compound	space group	case	functional	volume per atom [A^3/atom]	expt.
Mg2SiO4	Fd-3m	-2.4% biaxial strain in the (001) plane	optB88-vdW	9	unstrained Mg2SiO4 (Fd-3m): volume 9.36 Å³/atom (diffraction)
Co3Fe2Mn	P4/mmm	-	r2SCAN+rVV10	11	-
wurtzite CdO	-	+3% (10-10) biaxial strain	HSE06 hybrid DFT	17	unstrained CdO (Fm-3m): volume 12.95 Å³/atom (diffraction)
ordered Y2S2Te0.5Se0.5	C2/m	-	HSE06 hybrid DFT	29	-
CaCo2Si2	I4/mmm	-	HSE06 hybrid DFT	15	-
ScGe2TaO8	I-4	-	PET-MAD-S 1.6 (machine-learned potential)	10	-
Ga4Al2Sb5As	C222	-	HSE06 hybrid DFT	23	-
Au2Ti	I4/mmm	-1.2% (100) biaxial strain	r2SCAN meta-GGA	17	unstrained Au2Ti (I4/mmm): volume 16.74 Å³/atom (diffraction)
LuMoO4Br	P-1	-	optB88-vdW	17	-
Al2InP3	Imm2	-	r2SCAN meta-GGA	22	-
AlAs4BIn2	Amm2	+2.25% (001) biaxial strain	N12	23	-
Au2S	Pn-3m	under uniaxial strain of -0.8% in the [111] direction	CHGNet 0.3.0 (machine-learned potential)	26	unstrained Au2S (Pn-3m): volume 21.09 Å³/atom (diffraction)
Bi2Mg4RbSb	P4/mmm	-	DFT-LDA	30	-
Ca3GeO	Imma	-	DFT (PBEsol)	20	Ca3GeO (Pm-3m): volume 21.14 Å³/atom (diffraction)
Al3P2Sb	Imm2	-	DFT-LDA	22	-
MoTaW2Zr2	Amm2	-	DFT (PBEsol)	18	-